Simulation summary

| compound | symmetry | case | measured | method | remark | result |
|---|---|---|---|---|---|---|
| famatinite-type InGa3P4 | I-42m, No. 121 | neutral In vacancy (V_In), supercell size: 32 atoms, reference: pure elements | - | PET-OMat-S (machine-learned potential) | - | formation energy 3.8 eV |
| HgZn3Se3Te | P3m1, No. 156 | S atom occupying a Te lattice site (S_Te), 1/4 substitution | - | PBEsol | - | calculated gap between filled and empty levels 0.000 eV |
| MoAl4 | I4/m | (101) surface, 12.4 Å film | - | LDA | - | density of states within about 0.2 eV of the Fermi level 0.551 states/eV per atom |
| tricopper silicide | Pm-3m, No. 221 | - | - | r²SCAN | - | density of states within about 0.2 eV of the Fermi level 0.265 states/eV per atom; mean Fermi velocity 10.43 10⁵ m/s |
| Be2GeSiAs4 | I-4, No. 82 | - | - | OFR2 | - | mean electron effective mass 0.32 electron masses |
| Ca3Zn2Ga | P4/mmm | - | - | PBEsol | - | volume 24 Å³ per atom |
| LaSi | P21/m | - | - | LDA | - | density of states within about 0.4 eV of the Fermi level 0.844 states/eV per atom |
| Sn5S6Se4 | Cm | Cl substituting for Se (site 3 of 4), 1 in 8 | undoped SnS1.2Se0.8 (alloy, P-3m1): band gap 1.71 eV (300 K, piezoreflectance) | rVV10 | doubtful: it relaxed to a cell whose proportions differ from the given one's by over 8% | calculated widest gap near the Fermi level 0.624 eV; calculated gap between filled and empty levels 0.000 eV |
| Zr3Te2Se | Cmcm | - | - | LDA | doubtful: it includes the strain energy of another functional's geometry | energy of mixing from ZrTe and ZrSe in the P63/mmc structure 39.57 meV/atom |
| MoVSeTe3 | C2/m, No. 12 | 2D sheet, number of layers: 3 | - | rVV10 | doubtful | work function 5.3 eV |
| MgScZr | P4/nmm, No. 129 | - | - | r²SCAN | - | volume 23 Å³ per atom |
| Ta4TiC5 | Immm, No. 71 | - | - | PET-OMat-S (machine-learned potential) | - | volume 11 Å³ per atom |
| strontium trisulfide | Aea2, No. 41 | (100) surface, 6.7-Å-thick slab | - | MS-B86bl | - | ionization potential 4.7 eV |
| cadmium metagermanate perovskite | - | Si atom occupying a Ge lattice site (Si_Ge), 1/8 substitution | - | r²SCAN | - | substitution energy -2.6 eV |
| TaCr2S6 | P-31m, No. 162 | - | - | HSE06+D3(BJ) | doubtful: it includes the strain energy of another functional's geometry | formation energy -1.0 eV per atom |
| D022 NbAl3 | I4/mmm | Co substituting for Nb, 1 in 9 | - | PBEsol | - | substitution energy 1.6 eV |
| MgCd2Zn5O8 | Pm | - | - | optPBE-vdW | - | calculated widest gap near the Fermi level 0.441 eV; calculated gap between filled and empty levels 0.441 eV |
| Ti2CF2 MXene | - | - | - | r²SCAN | - | density of states within about 0.4 eV of the Fermi level 0.319 states/eV per atom |
| FePbO3 | R-3, No. 148 | - | - | HSE06 | doubtful: it includes the strain energy of another functional's geometry | formation energy -1.1 eV per atom |
| RhCo3Pt | - | (11-20) film, about 8 Å thick, with Ir for the outermost Rh | - | PBEsol | - | work function 4.8 eV |
| LaVO3 | - | (100) film, about 8 Å thick, with S for the outermost O | - | HSEsol | - | net magnetic moment 0.4 μB per atom |
| ScPdCuSn | F-43m, No. 216 | neutral Pd-on-Cu antisite defect (Pd_Cu), cell size N_atoms = 32 | - | PBEsol | - | density of states within about 0.4 eV of the Fermi level 0.389 states/eV per atom |
| SrRu2GeAs | I4mm, No. 107 | Fe atom occupying a Ru lattice site (Fe_Ru), 1/10 substitution | - | PBEsol | - | density of states within about 0.4 eV of the Fermi level 0.542 states/eV per atom |
| YInO3 | Pnma | Ga substituting for In, 1 in 8 | - | r2SCAN+D3(BJ) | - | substitution energy -0.6 eV |